DFT results

crystal; symmetry; case; method; remark; result; measured
alpha-ZrSi; Pnma; -; DFT (PBE); -; "a-axis length 7.015 angstrom; unit-cell edge length b 3.803 angstrom"; a = 6.993, b = 3.784, c = 5.3 Å (powder, Debye-Scherrer XRD, on the paper's own axes)
MnWO4; P2/c; -; vdW-DF2; -; formation energy -2.33 eV/atom; formation enthalpy -1305 kJ/mol (monoclinic, 298 K)
TlSe-type thallium monosulfide; -; -; B3LYP; -; computed lowest direct bandgap 2.24 eV; TlS (α-NaFeO2 type, R-3m): optical gap 1.0 eV (normal conditions, approximate, optical absorption)
alpha-titanium aluminium carbide 312; -; -; PBE0; -; "C33 342 GPa; C44 139 GPa; C66 166 GPa"; -
rock-salt stannous telluride; -; -; r2SCAN meta-GGA; -; computed energy band gap 0.10 eV; band gap 0.18 eV (NaCl type, at L)
2H-stannic sulfide; P-3m1, No. 164; structure from r2SCAN with the rVV10 vdW correction; r2SCAN meta-GGA; of the electrons alone, at long wavelengths; "optical refractive index 2.59; double refraction 0.462"; refractive index 2.72 (CdI2 type, single crystal, at 2100 nm, in the basal plane, 300 K, reflectivity), size of the birefringence 0.69 (CdI2 type, single crystal, at 690 nm)
Sr2Bi2O5; Pnma, No. 62; geometry optimized with r2SCAN; G₀W₀@r2SCAN; -; computed lowest direct bandgap 4.07 eV; -
manganese germanium phosphide chalcopyrite; -; -; optB86b-vdW; in its own antiferromagnetic order; net magnetization 0.00 Bohr magnetons per atom; -
tetragonal dimanganese boride; I4/mcm, No. 140; -; r2SCAN meta-GGA; -; net magnetization 0.02 Bohr magnetons per atom; -
cubic sodium monosulfide; -; -; PBE+D3; -; "C33 57.6 GPa; C44 19.1 GPa; C66 19.1 GPa"; C44 21.3 GPa (antifluorite)
A15 V3Sn; -; -; BEEF-vdW, with its ensemble's spread; -; formation energy -0.04 eV/atom; formation enthalpy -66.9 kJ/mol, or -0.173 eV/atom (cubic, 298 K)
platinum(IV) selenide (PtSe2); P-3m1, No. 164; -; vdW-DF-cx; the same as without the splitting, since it is a metal in vdW-DF-cx; maximum phonon frequency at Γ with the non-analytical term correction 215 cm-1; -
monoclinic chromous sulfide; -; -; OFR2; in its own antiferromagnetic order; net magnetization 0.00 Bohr magnetons per atom; -
lanthanum oxysulphate (La2O2(SO4)); C2/c, No. 15; -; vdW-DF2; -; "a-axis length 14.674 angstrom; unit-cell edge length b 4.386 angstrom; c 8.585 angstrom; crystallographic angle β 107.23 degrees"; a = 14.349, b = 4.285, c = 8.386 Å (powder, neutron and X-ray diffraction, on the paper's own axes)
zinc-blende ZnSe; -; -; DFT (PBEsol); -; formation energy -0.67 eV/atom; formation enthalpy -0.8457 eV/atom (298 K)
Th3P4-type La3S4; -; -; PET-OMat, Reuss's bound at 300 K, on a structure that the potential relaxed and DFT didn't; -; bulk modulus B0 70 GPa; bulk modulus 74 GPa